Computed values

SrCaMoTe4 in P-1
functional: r2SCAN
V/N: 33.3 Å3/atom

(1 0 0) Rb2KP surface in F-43m
functional: r2SCAN
remark: may be polar
surface formation energy: 0.48 J/m2

BaPdO2 in Pnma
functional: r2SCAN
magnetization M: 0.00 Bohr magnetons per atom

MnFeO(PO4) in P4122
functional: r²SCAN+U
D_calc: 4.00 g cm⁻³

TaTe4 (tantalum tetratelluride) in P4/nbm
functional: r²SCAN+rVV10
ΔEf: -0.18 eV per atom

ZnGa3ON3 in P1
functional: HSE06
calculated band-gap energy: 2.65 eV

MgTiCo2B8 in Amm2
functional: r2SCAN
B0: 235 GPa

Ta2Mn3Co in P63/mmc
functional: r2SCAN
V/N: 13.7 Å3/atom

Ba(BF4)F in P21, (11-1) surface
functional: r2SCAN
surface formation energy: 0.33 J/m2

(1 0 0) BiRh2O6 surface in Pnnm
functional: r2SCAN
surface formation energy: 1.18 J/m2

Na4WSe4S in P21/c
functional: r²SCAN+rVV10
magnetization M: 0.00 Bohr magnetons per atom

Fe2As in Amm2
functional: r2SCAN
highest magnetic moment on any atom: 2.93 μB
magnetization: 0.00 T
Fermi-level spin polarization magnitude: 0.00 %
lowest energy among non-FM spin configurations, referenced to FM: -26 meV per magnetic atom
observed: Fe2As (P4/nmm): ordered moment 1.28 μB (for Fe, neutron diffraction)

LiTaO3 (lithium metatantalate) in Pnma
functional: r2SCAN
rigidity modulus: 77 GPa
modulus of elasticity in tension: 179 GPa
observed: LiTaO3 (R3c): Young's modulus 200 GPa (approximate value); LiTaO3 (trigonal, R3c): shear modulus 92.02 GPa (298 K, Hill average of single-crystal elastic constants)

Bi2O3 (bismuth sesquioxide) in P21/c
functional: r2SCAN
calculated minimum direct band gap: 2.77 eV
observed: Bi2O3 (β, tetragonal, P-421c): band gap 2.58 eV

NiSc2O5 in C2/m
functional: r²SCAN+U
ΔEf: -2.72 eV per atom

Sc2SiSe5 in Fddd
functional: r²SCAN+rVV10
magnetization M: 0.00 Bohr magnetons per atom